Computed values

1. 3C-aluminum nitride, [001] axis strained by +4.5%, remaining dimensions unchanged: HSE06 theoretical band gap 4.39 eV [experimental value: unstrained AlN (zincblende, F-43m): band gap = 5.4 eV (0 K)]
2. lithium thiophosphate (I-42m): r2SCAN (remark: without LO-TO splitting) top zone-centre optical mode 535 cm-1
3. Cu3AgBr4 (P-43m): HSE06 E_mix (ref. CuBr and AgBr, both F-43m) 8.503 meV/atom
4. CdSnAsSb (R3m): PET-OMat-S (machine-learned potential) E_f -0.06 eV per atom
5. Sc2RuCo (P4/mmm): SevenNet-0 (machine-learned potential) E_f -0.49 eV per atom
6. Cu2ZnSiSTe3 (Cm): HSE06 volume per atom 24.5 Å^3/atom
7. Hg2Cd4STe5 (P3m1), biaxially strained by +1% in the (0001) plane: PET-OMAD-S (machine-learned potential) energy difference ΔE with respect to the unstrained lattice 1.407 meV/atom, avg. in-plane stress (+ = tension) 0.695 GPa
8. Ba2SeTe (P4/mmm): LDA+SOC (remark: doubtful: it includes the strain energy of another functional's geometry) E_f -1.89 eV per atom
9. Zn2Hg3CdSe6 (P1): r2SCAN density ρ 6.775 g cm⁻³, average distance from each atom to its closest neighbor 2.526 Å, unit-cell parameter a 7.341 Å, cell length b 7.343 Å, c 7.362 Å, average distance from Cd to its 4 nearest neighbors 2.649 Å
10. GeZr2S3Se3 (P3m1): LDA volume per atom 21.4 Å^3/atom
11. Pt3Ga (Fmmm): SCAN+rVV10 volume per atom 14.5 Å^3/atom [experimental value: Pt3Ga (P4/mbm): volume = 14.76 Å³/atom (diffraction)]
12. HP1-silicon disulfide: PET-OMat-S+D3(BJ) (machine-learned potential) (remark: without LO-TO splitting) top zone-centre optical mode 595 cm-1 [experimental value: SiS2 (bulk chain structure of edge-sharing tetrahedra, Ibam): highest zone-centre phonon = 630 cm⁻¹ (Raman)]